monoclinic Ta2CoMo6 (space group C2/m, monoclinic) / PET-OMat-S (machine-learned potential) (remark: without LO-TO splitting) / highest-frequency Γ mode without LO–TO splitting 248 cm-1
LaAuCu2 (space group Amm2) / r2SCAN+D4 / density of states within about 0.2 eV of the Fermi energy 0.475 states/eV per atom
cubic manganese disulfide (space group Fd-3m, cubic), in the TiS2 lattice / MS-PBEl / largest on-site spin moment 3.147 μB; vs measured: unstrained MnS2 (Pa-3): ordered moment = 5 μB (for Mn, 4.2 K)
trigonal H2Ca2O3 (space group P-3m1, trigonal), uniaxially strained by +1.6% along [11-20], zero transverse strain / rev-vdW-DF2 (remark: doubtful) / harmonic mean of the directional hole effective masses 1.496 mₑ
trigonal Hf3CuCo2 (space group P-3m1, trigonal) / PET-OMat-S (machine-learned potential) / V/N 16.0 Å^3/atom
C8H12N4 (space group P-1), at 2 GPa / PET-OMAD-S+D3(BJ) (machine-learned potential) (remark: without LO-TO splitting) / highest-frequency Γ mode without LO–TO splitting 3097 cm-1
MnZr3O4F6 (space group Fm-3m) / PBE+U / formation energy from the elements -3.71 eV atom⁻¹
Cr3Si-type Nb3Si, +2.4% [001] uniaxial strain / r2SCAN / V/N 16.7 Å^3/atom; vs measured: unstrained Nb3Si (Pm-3m): volume = 18.79 Å³/atom (diffraction)
rhombohedral perovskite potassium niobate, shear strain of +0.75% between the [11-20] and [1-100] directions / optPBE-vdW / E(ε) − E(0) 0.157 meV atom⁻¹ / shear stress component 0.534 GPa
rhombohedral Ti7Ni6 (space group R-3m, rhombohedral) / r2SCAN+rVV10 / density of states within about 0.4 eV of the Fermi energy 1.144 states/eV per atom
trigonal Hg2ZnSb2 (space group P3m1, trigonal), (0001)-plane biaxial strain: -0.5% / PBEsol / V/N 25.0 Å^3/atom
orthorhombic K2TlPO4 (space group Imm2, orthorhombic) / SCAN / V/N 17.0 Å^3/atom
monoclinic C16H12O2 (space group P21, monoclinic) / HSE06+D3 / V/N 9.8 Å^3/atom
carbon dioxide phase III, pressurized to 8 GPa / HSE06+D3 / maximum distance from O to its first-shell neighbors 1.158 Å / change in cell volume -29.80 %
tetragonal WAl8 (space group I4/mmm, tetragonal) / r2SCAN / lowest zone-center optical phonon frequency (negative if imaginary) 128.4 cm-1
CaMgPb2P4 (space group Ama2) / SCAN+rVV10 / density of states within about 0.4 eV of the Fermi energy 0.250 states/eV per atom
tetragonal Sc4BSb2 (space group I4/mmm, tetragonal) / N12 / density of states within about 0.2 eV of the Fermi energy 0.694 states/eV per atom / GH 37.56 GPa / VRH Young's modulus 97.27 GPa / elastic constant C11 183.8 GPa / elastic constant C12 19.15 GPa / elastic constant C13 28.61 GPa
monoclinic V2TaC2 (space group C2/c, monoclinic) / HSE06 / formation energy from the elements -0.65 eV atom⁻¹
orthorhombic IrCuZn6 (space group Pmm2, orthorhombic) / LDA / calculated band gap 0.00 eV
rhombohedral IrGa (space group R-3m, rhombohedral) / r2SCAN / calculated band gap 0.00 eV
rhombohedral Pb2La2ZnW2O12 (space group R-3, rhombohedral) / HSE06 / calculated smallest direct gap 3.959 eV
tetragonal KCuH3 (space group I4/mmm, tetragonal) / r2SCAN / formation energy from the elements -0.07 eV atom⁻¹
Ga2SbP2As (space group Pmm2) / TM / density of states within about 0.4 eV of the Fermi energy 0.419 states/eV per atom
trigonal Cr2PdTe6 (space group P-31m, trigonal) / r2SCAN / density of states within about 0.2 eV of the Fermi energy 0.363 states/eV per atom / DOS spin polarization near EF 25.12 % / largest on-site spin moment 2.757 μB